## NbMoAgAl5 (Pmm2, #25)
PBEsol results
K_0: 141 GPa

## fluorite-type PtIn2, +3% [110]/[001] shear strain
HSE06 results
remark: without LO-TO splitting
highest Γ-point phonon frequency: 142 cm⁻¹

## NbWMo2Si8 (P4/mmm)
HSE06 results
elastic modulus C33: 523.3 GPa
elastic modulus C44: 219.1 GPa
ν_VRH: 0.166
longitudinal acoustic velocity (polycrystalline average): 8.179 km/s
transverse acoustic velocity v_T in polycrystalline form: 5.175 km/s
Debye temperature from elastic constants: 710.7 K

## ordered YHf0.75Zr0.25P (C2/m, #12)
HISS results
near-Fermi-level density of states (DOS, window half-width ≈ 0.4 eV): 0.673 states/eV per atom

## TaIr2Cu (I4/mmm)
PBEsol results
K_0: 291 GPa

## dihafnium silicide (Hf2Si) (I4/mcm, #140), [110] axis strained uniaxially by +2%
HSE06 results
average volume per atom: 18.9 A^3/atom

## ordered LiMg0.5Zn0.5Bi (P-4m2, #115)
PET-OMat-S (machine-learned potential) results
remark: without LO-TO splitting
highest Γ-point phonon frequency: 302 cm⁻¹

## ordered K0.5Na0.5MgSn2O5F (C2/m, #12)
r2SCAN results
average volume per atom: 15.7 A^3/atom

## ordered MgS0.2Te0.8 (I-4, #82)
LDA results
hole effective mass (harmonic mean over directions): 0.469 mₑ

## MoCu4 (R-3m)
PBEsol results
wavenumber of the lowest-lying optical phonon at the Brillouin zone centre (negative if imaginary): 70.65 cm⁻¹

## ordered TaNi2Al1.5Ga1.5 (I4/mmm, #139)
BEEF-vdW results
near-Fermi-level density of states (DOS, window half-width ≈ 0.4 eV): 0.440 states/eV per atom

## MgCl2 (P42/mnm)
PBEsol results
wavenumber of the lowest-lying optical phonon at the Brillouin zone centre (negative if imaginary): 13.62 cm⁻¹

## Zr2CO (R-3m, #166), external pressure of 6 GPa
HSE06 results
average volume per atom: 12.2 A^3/atom

## CaMg2PAs (P3m1, #156)
PBEsol results
static dielectric constant κ: 15.2

## cadmoselite (cadmium selenide), external pressure of 6 GPa
r²SCAN+D4 results
average volume per atom: 26.2 A^3/atom
lab value: CdSe (P63mc) at ambient pressure: volume 28.05 Å³/atom (diffraction)

## MgY3O (Pm-3m, #221)
PBEsol results
average volume per atom: 21.8 A^3/atom